DFT results

r2SCANh predicts that Cd1 I6 Tl4 (#128) has a calculated least direct gap of 2.98 eV. When it is measured, the band gap is 2.8 eV (direct).
HSEsol predicts that zinc-blende CuCl (#216) has a calculated least direct gap of 2.29 eV. In the lab, CuCl (F-43m) shows a band gap of 3.43 eV (zincblende, direct, Gamma6-Gamma7).
HSE06, corrected for spin-orbit coupling predicts that S4 Tl3 V1 (#217) has a calculated least direct gap of 2.65 eV. Measurements on it find a band gap of 1.76 eV (cubic, photoconductivity).
B3LYP gives monoclinic Li<sub>2</sub>ZrO<sub>3</sub> (#15) a calculated least direct gap of 5.92 eV. In the lab, it shows a smallest direct gap of 5.5 eV (powder, UV-vis diffuse reflectance).
B3LYP predicts that Ge1 In2 Na2 Se6 (#9) has a calculated least direct gap of 2.62 eV. As measured, Ge1 In2 Na2 Se6 (Cc) has a band gap of 2.47 eV (powder, UV-vis-NIR diffuse reflectance).
PBE0 predicts that S3 Ta1 Tl1 (#62) has a calculated least direct gap of 1.91 eV. Experiment gives it a band gap of 0.78 eV (chain structure of edge-sharing double octahedra, powder, optical measurement).
DD-RSH-CAM with spin-orbit coupling gives YVO4 (I41/amd) (on the r2SCAN structure) a calculated least direct gap of 6.11 eV. When it is measured, the band gap is 3.7 eV (host lattice of activated phosphor).
HSE06 predicts that Na2CdSnS4 (C2) has a calculated least direct gap of 3.07 eV.